Computed values

| Compound | Space group | Case | Theory | Atomic volume [A^3/atom] | lab value |
|---|---|---|---|---|---|
| monoclinic Co4Cu5Ni | P2/m | uniaxially strained by +1.6% along [100] | GGA-PBEsol | 11 | - |
| TlSe-type thallium indium sulfide | - | - | GGA-PBEsol | 25 | TlInS2 (P63/mmc): volume = 23.63 Å³/atom (diffraction) |
| chalcopyrite silver aluminum diselenide | I-42d | (001)-plane biaxial strain: +1% | SevenNet-l3i5 (machine-learned potential) | 26 | unstrained AgAlSe2 (I-42d): volume = 23.83 Å³/atom (diffraction) |
| trigonal RuCoPt2Al6 | P3m1 | - | SevenNet-0 (machine-learned potential) | 15 | - |